Computed values

PW91 run on Na2KBiF6 in Fm-3m finished: directional harmonic mean hole mass ⟨1/mh*⟩⁻¹ = 1.755 m₀
PBEsol+D3(BJ) run on BaAlGa in P-6m2 (remark: without LO-TO splitting) finished: highest-frequency Γ mode without LO–TO splitting = 287 cm^-1
SevenNet-0 (machine-learned potential) run on anatase hafnium dioxide finished: volume per atom = 14.2 A^3/atom [observed: HfO2 (P21/c): volume 11.53 Å³/atom (diffraction)]
PBE run on Cu6SnSb in Pmm2, uniaxial [001] strain of -1.5% finished: cell parameter a = 4.362 angstrom, unit cell dimension b = 5.594 angstrom, c-axis lattice parameter = 4.846 angstrom, ρ_calc = 8.732 g/cm^3, average nearest-neighbor distance = 2.649 angstrom, min. Cu–1NN distance = 2.608 angstrom
r²SCAN+D3(BJ) run on SbSI in Pnma, +2.25% uniaxial strain along [001] finished: conduction-band effective mass = 0.36 m₀
r2SCAN run on ZrAg in P4/mmm finished: formation energy per atom = 0.00 eV/atom
r2SCAN run on Mg3Fe9O16 in C222 finished: computed E_CBM − E_VBM over the mesh k-points only (may exceed the true Eg, taken as 0 if below 0.1 eV) = 0.00 eV
MACE-MPA-0 (machine-learned potential) run on Ba2RuSnO6 in P4/mmm finished: C44 = 78.02 GPa
PET-OMat-S (machine-learned potential) run on CsCl-type ruthenium monoaluminide finished: bulk modulus K = 195 GPa [observed: bulk modulus 208 GPa (polycrystal, experimental column of Table 8)]
LDA run on Sc2MnGeTe5 in P3m1 finished: magnetization M = 0.54 μB/atom
PBE run on ScPb2TaO6 in Pmm2, uniaxial [100] strain of -3% finished: elastic strain energy = 6.086 meV per atom, axial stress under uniaxial loading (tensile positive) = -3.692 GPa
HSE06@PBE run on InAlO3 in R3c, (0001)-plane biaxial strain: -1% finished: computed min. direct gap = 4.135 eV
HSE06 run on Ti2N2S in Cmc21, at a pressure of 4 GPa finished: computed band gap = 2.31 eV
PBE run on Pt3Cd in Pm-3m, fixed Pt3Zn cell finished: computed band gap = 0.00 eV
PET-OMat-S (machine-learned potential) run on Mo2ZrCN2 in I4/mmm finished: G_VRH = 102.0 GPa, Young's modulus (Voigt–Reuss–Hill average) = 270.7 GPa, C11 = 368.2 GPa, C12 = 273.5 GPa, C13 = 123.5 GPa, C33 = 580.1 GPa
vdW-DF2 run on TaTiSi4 in F222, at a pressure of 2.5 GPa finished: D(E) averaged from about 0.2 eV below to about 0.2 eV above EF = 0.283 states/eV per atom
PBEsol run on Hf2Zr3CN4 in R-3m finished: volume per atom = 11.8 A^3/atom
LDA run on Fe2CoPd in P4/mmm finished: frequency of the lowest Γ-point optical mode (negative values denote imaginary frequencies) = 135.5 cm^-1
B3PW91 run on wurtzite SiGe in P63mc finished: computed band gap = 1.42 eV [observed: Si0.5Ge0.5 (alloy, amorphous): optical gap 1.43 eV (film, hydrogenated a-Si,Ge:H, about 50 at.% Ge, magnetron sputtered, Tauc plot)]
SevenNet-l3i5 (machine-learned potential) run on HfTi3Se8 in Cm (remark: without LO-TO splitting) finished: highest-frequency Γ mode without LO–TO splitting = 305 cm^-1
PBE run on Ni2Ag3 in P-3m1 finished: ρ_calc = 8.909 g/cm^3, average nearest-neighbor distance = 2.564 angstrom, cell parameter a = 4.267 angstrom, c-axis lattice parameter = 5.213 angstrom, avg. 1NN shell distance (Ag site) = 2.784 angstrom
r2SCAN run on H3Cu2O3Cl in R-3m, (10-10)-plane biaxial strain: +0.8% (remark: doubtful: the cell's symmetry or starting geometry may have kept it from a lower structure) finished: D(E) averaged from about 0.4 eV below to about 0.4 eV above EF = 0.412 states/eV per atom, elastic strain energy = 0.257 meV per atom, average of the two in-plane principal stresses (tension taken as positive) = 0.707 GPa
HSE06@PBE run on W3MoO12 in I4mm finished: computed band gap = 1.99 eV
HSE06 run on Ge2SSe in R-3m, at 6 GPa (remark: doubtful: the step to a band edge, which was taken from another method's bands, may not hold here) finished: computed band gap = 0.00 eV [observed: Ge2SSe (alloy, Pnma) at ambient pressure: band gap 1.28 eV (optical absorption)]